Calculated properties

When Mg2Cd3Se5 [I-4m2] is calculated with r2SCAN meta-GGA, the C33 is 61.19 GPa, the C44 is 23.56 GPa, the ν_H is 0.356, the longitudinal wave velocity of the polycrystalline aggregate is 3.930 km s⁻¹, the S-wave velocity of the polycrystalline material is 1.858 km s⁻¹ and the Debye temperature derived from elastic moduli is 205.5 K. We ran DFT (PBEsol) on rhombohedral ZnAl₄As₄Te [No. 160] (with the lattice vectors of ZnAl₄As₄Se) and found that its C33 is 143.4 GPa, its C44 is 31.18 GPa, its ν_H is 0.307, its longitudinal wave velocity of the polycrystalline aggregate is 5.415 km s⁻¹, its S-wave velocity of the polycrystalline material is 2.856 km s⁻¹ and its Debye temperature derived from elastic moduli is 335.4 K. We ran DFT (PBEsol) on zircon-type YbVO₄ and found that its C33 is 333.5 GPa, its C44 is 49.38 GPa, its ν_H is 0.332, its longitudinal wave velocity of the polycrystalline aggregate is 6.038 km s⁻¹, its S-wave velocity of the polycrystalline material is 3.030 km s⁻¹ and its Debye temperature derived from elastic moduli is 435.0 K. When V2CSb [P63/mmc] is calculated with DFT (PBEsol), the C33 is 255.8 GPa, the C44 is 54.54 GPa, the ν_H is 0.339, the longitudinal wave velocity of the polycrystalline aggregate is 5.725 km s⁻¹, the S-wave velocity of the polycrystalline material is 2.825 km s⁻¹ and the Debye temperature derived from elastic moduli is 399.5 K. We ran DFT (PBEsol) on tetragonal GeSi₃ [No. 115] and found that its C33 is 145.9 GPa, its C44 is 71.53 GPa, its ν_H is 0.224, its estimated Vickers hardness (empirical correlation) is 8.944 GPa, its longitudinal wave velocity of the polycrystalline aggregate is 7.265 km s⁻¹ and its S-wave velocity of the polycrystalline material is 4.333 km s⁻¹. When tetragonal RbBe₄As₃ [No. 123] is calculated with DFT (PBEsol), the C33 is 73.10 GPa, the C44 is 28.77 GPa, the ν_H is 0.218, the longitudinal wave velocity of the polycrystalline aggregate is 4.784 km s⁻¹, the S-wave velocity of the polycrystalline material is 2.871 km s⁻¹ and the Debye temperature derived from elastic moduli is 363.4 K. When Sc3Cu2Li [P4/mmm] is calculated with DFT (PBEsol), the C33 is 54.38 GPa, the C44 is 38.49 GPa, the ν_H is 0.267, the longitudinal wave velocity of the polycrystalline aggregate is 4.789 km s⁻¹, the S-wave velocity of the polycrystalline material is 2.698 km s⁻¹ and the Debye temperature derived from elastic moduli is 341.4 K. We ran r2SCAN meta-GGA on hexagonal ScPd₆Sn₂ [No. 189] and found that its C33 is 149.7 GPa, its C44 is 41.07 GPa, its ν_H is 0.362, its longitudinal wave velocity of the polycrystalline aggregate is 4.394 km s⁻¹, its S-wave velocity of the polycrystalline material is 2.042 km s⁻¹ and its Debye temperature derived from elastic moduli is 267.5 K. When hexagonal V₄Ni₃ [No. 191] is calculated with r2SCAN meta-GGA, the C33 is 409.5 GPa, the C44 is 110.6 GPa, the ν_H is 0.249, the longitudinal wave velocity of the polycrystalline aggregate is 7.315 km s⁻¹, the S-wave velocity of the polycrystalline material is 4.227 km s⁻¹ and the Debye temperature derived from elastic moduli is 611.8 K. We ran r2SCAN meta-GGA on tetragonal Ti₅Pt₄Au [No. 123] and found that its C33 is 329.7 GPa, its C44 is 106.2 GPa, its ν_H is 0.327, its longitudinal wave velocity of the polycrystalline aggregate is 4.824 km s⁻¹, its S-wave velocity of the polycrystalline material is 2.444 km s⁻¹ and its Debye temperature derived from elastic moduli is 326.9 K. We ran r2SCAN meta-GGA on trigonal ZrTaC₂ [No. 164] and found that its C33 is 533.1 GPa, its C44 is 224.2 GPa, its ν_H is 0.205, its longitudinal wave velocity of the polycrystalline aggregate is 7.371 km s⁻¹, its S-wave velocity of the polycrystalline material is 4.491 km s⁻¹ and its Debye temperature derived from elastic moduli is 644.7 K. We ran DFT (PBEsol) on tetragonal SrCoSn₂Ge [No. 107] and found that its C33 is 120.2 GPa, its C44 is 31.54 GPa, its ν_H is 0.299, its longitudinal wave velocity of the polycrystalline aggregate is 4.128 km s⁻¹, its S-wave velocity of the polycrystalline material is 2.211 km s⁻¹ and its Debye temperature derived from elastic moduli is 262.9 K. We ran DFT (PBEsol) on CaMgAuSi2 [I-4m2] (on the lattice of SrMgAuSi2) and found that its C33 is 142.2 GPa, its C44 is 45.94 GPa, its ν_H is 0.240, its longitudinal wave velocity of the polycrystalline aggregate is 4.701 km s⁻¹, its S-wave velocity of the polycrystalline material is 2.751 km s⁻¹ and its Debye temperature derived from elastic moduli is 334.1 K. When trigonal NaSrSbCl₆ [No. 149] is calculated with BLYP, the C33 is 24.40 GPa, the C44 is 8.01 GPa, the ν_H is 0.351, the longitudinal wave velocity of the polycrystalline aggregate is 3.451 km s⁻¹, the S-wave velocity of the polycrystalline material is 1.656 km s⁻¹ and the Debye temperature derived from elastic moduli is 176.9 K. We ran r2SCAN+D3(BJ) on trigonal NbWS₂Se₂ [No. 164] and found that its C33 is 61.35 GPa, its C44 is 12.68 GPa and its ν_H is 0.247. When tetragonal Ba₂Ni₂Pd₂Sb₃ [No. 119] (with the lattice vectors of Ba₂Pt₂Pd₂Sb₃) is calculated with DFT (PBEsol), the C33 is 94.05 GPa, the C44 is 28.91 GPa, the ν_H is 0.296, the longitudinal wave velocity of the polycrystalline aggregate is 3.627 km s⁻¹, the S-wave velocity of the polycrystalline material is 1.951 km s⁻¹ and the Debye temperature derived from elastic moduli is 222.4 K. When Sc3Cu2Cd [P4/mmm] is calculated with HSE06 hybrid DFT, the C33 is 104.9 GPa, the C44 is 58.05 GPa, the ν_H is 0.285, the longitudinal wave velocity of the polycrystalline aggregate is 4.978 km s⁻¹, the S-wave velocity of the polycrystalline material is 2.731 km s⁻¹ and the Debye temperature derived from elastic moduli is 340.0 K. We ran DFT (PBEsol) on tetragonal Tl₂SCl₄Br₂ [No. 139] and found that its C33 is 30.09 GPa, its C44 is 12.05 GPa, its ν_H is 0.291, its longitudinal wave velocity of the polycrystalline aggregate is 2.518 km s⁻¹, its S-wave velocity of the polycrystalline material is 1.367 km s⁻¹ and its Debye temperature derived from elastic moduli is 153.3 K. We ran DFT (PBEsol) on Cs2K2ZnBi2 [R-3m] and found that its C33 is 28.91 GPa, its C44 is 3.48 GPa, its ν_H is 0.279, its longitudinal wave velocity of the polycrystalline aggregate is 2.109 km s⁻¹, its S-wave velocity of the polycrystalline material is 1.167 km s⁻¹ and its Debye temperature derived from elastic moduli is 106.9 K. We ran DFT (PBEsol) on rhombohedral NaLuSe₂ [No. 166] (with the lattice vectors of NaGdSe₂) and found that its C33 is 50.34 GPa, its C44 is 19.81 GPa, its ν_H is 0.205, its longitudinal wave velocity of the polycrystalline aggregate is 3.366 km s⁻¹, its S-wave velocity of the polycrystalline material is 2.050 km s⁻¹ and its Debye temperature derived from elastic moduli is 229.2 K. We ran HSE06+D3 on trigonal ScSiSe₃ [No. 162] and found that its C33 is 20.19 GPa, its C44 is 4.09 GPa and its ν_H is 0.245. We ran DFT (PBEsol) on trigonal ScCu₃P₂ [No. 164] and found that its C33 is 159.6 GPa, its C44 is 40.20 GPa, its ν_H is 0.384, its longitudinal wave velocity of the polycrystalline aggregate is 5.410 km s⁻¹, its S-wave velocity of the polycrystalline material is 2.347 km s⁻¹ and its Debye temperature derived from elastic moduli is 331.7 K. We ran DFT (PBEsol) on tetragonal LaAsS₄ [No. 88] and found that its C33 is 87.44 GPa, its C44 is 21.21 GPa, its ν_H is 0.364, its longitudinal wave velocity of the polycrystalline aggregate is 4.683 km s⁻¹, its S-wave velocity of the polycrystalline material is 2.163 km s⁻¹ and its Debye temperature derived from elastic moduli is 255.7 K. We ran rVV10 on tetragonal CSe₂ [No. 136] and found that its C33 is 10.89 GPa, its C44 is 3.20 GPa and its ν_H is 0.380. We ran r2SCAN meta-GGA on NbAuIn [P63/mmc] (on the lattice of NbAuAl) and found that its C33 is 350.9 GPa, its C44 is 89.69 GPa, its ν_H is 0.342, its longitudinal wave velocity of the polycrystalline aggregate is 5.310 km s⁻¹, its S-wave velocity of the polycrystalline material is 2.599 km s⁻¹ and its Debye temperature derived from elastic moduli is 340.0 K. When tetragonal Ti₅W₄Ir [No. 123] is calculated with DFT (PBEsol), the C33 is 292.9 GPa, the C44 is 62.26 GPa, the ν_H is 0.374, the longitudinal wave velocity of the polycrystalline aggregate is 4.796 km s⁻¹, the S-wave velocity of the polycrystalline material is 2.149 km s⁻¹ and the Debye temperature derived from elastic moduli is 290.8 K. We ran DFT (PBEsol) on LiNbSe3 [R-3] and found that its C33 is 50.14 GPa, its C44 is 20.21 GPa, its ν_H is 0.241, its longitudinal wave velocity of the polycrystalline aggregate is 3.360 km s⁻¹, its S-wave velocity of the polycrystalline material is 1.962 km s⁻¹ and its Debye temperature derived from elastic moduli is 233.3 K. When SrTiF6 [R-3m] is calculated with DFT (PBEsol), the C33 is 120.0 GPa, the C44 is 18.39 GPa, the ν_H is 0.386, the longitudinal wave velocity of the polycrystalline aggregate is 4.558 km s⁻¹, the S-wave velocity of the polycrystalline material is 1.966 km s⁻¹ and the Debye temperature derived from elastic moduli is 282.3 K. We ran r2SCAN meta-GGA on tetragonal Ni₅SnP [No. 123] and found that its C33 is 281.2 GPa, its C44 is 69.46 GPa, its ν_H is 0.343, its longitudinal wave velocity of the polycrystalline aggregate is 5.733 km s⁻¹, its S-wave velocity of the polycrystalline material is 2.806 km s⁻¹ and its Debye temperature derived from elastic moduli is 408.3 K. We ran DFT (PBEsol) on rhombohedral CsPtF₆ [No. 166] and found that its C33 is 30.94 GPa, its C44 is 2.00 GPa and its ν_H is 0.350. When hexagonal Sc₂O₃ [No. 194] (with the lattice vectors of Ga₂O₃) is calculated with r2SCAN meta-GGA, the C33 is 469.4 GPa, the C44 is 67.87 GPa, the ν_H is 0.413, the longitudinal wave velocity of the polycrystalline aggregate is 9.951 km s⁻¹, the S-wave velocity of the polycrystalline material is 3.824 km s⁻¹ and the Debye temperature derived from elastic moduli is 594.2 K. Experimentally, Sc2O3 (Ia-3) has a longitudinal speed of sound of 8.8 km/s (at room temperature, by ultrasonic pulse-echo, on a polycrystal). Experimentally, unstrained Sc2O3 (Ia-3) has a Poisson's ratio of 0.288 (polycrystal, 99.8% dense, ultrasonic pulse-echo) and a transverse speed of sound of 4.801 km/s (polycrystal, 99.8% dense, ultrasonic pulse-echo). When hexagonal V₄ZnC₂As [No. 187] is calculated with DFT (PBEsol), the C33 is 295.4 GPa, the C44 is 139.3 GPa, the ν_H is 0.233, the longitudinal wave velocity of the polycrystalline aggregate is 7.306 km s⁻¹, the S-wave velocity of the polycrystalline material is 4.308 km s⁻¹ and the Debye temperature derived from elastic moduli is 627.9 K.